{"formula": "beta′-arsenic tritelluride", "experiment": "As2Te3 (C2/m): bulk modulus 24 GPa (powder, high-pressure X-ray diffraction)", "xc": "r2SCAN+rVV10", "bulk modulus B_0 [GPa]": 25}
{"formula": "Ba2MgSeO6", "sg": "Fm-3m, No. 225", "xc": "DFT (r2SCAN)", "bulk modulus B_0 [GPa]": 131}
{"formula": "Pt2Si3 (platinum silicide)", "sg": "Pnma, No. 62", "xc": "DFT (r2SCAN)", "bulk modulus B_0 [GPa]": 165}
{"formula": "tricalcium uranate (Ca3UO6)", "sg": "P21/c, No. 14", "xc": "DFT (r2SCAN)", "bulk modulus B_0 [GPa]": 113}
{"formula": "ErCrB4", "sg": "Pbam", "xc": "DFT (r2SCAN)", "bulk modulus B_0 [GPa]": 211}
{"formula": "A15 vanadium-gallium", "xc": "DFT (r2SCAN)", "bulk modulus B_0 [GPa]": 136}
{"formula": "(H3O)F", "sg": "Pnma, No. 62", "xc": "r2SCAN+rVV10", "bulk modulus B_0 [GPa]": 21}
{"formula": "intermetallic MgRh6Ir", "sg": "Fm-3m, No. 225", "xc": "DFT (r2SCAN)", "bulk modulus B_0 [GPa]": 256}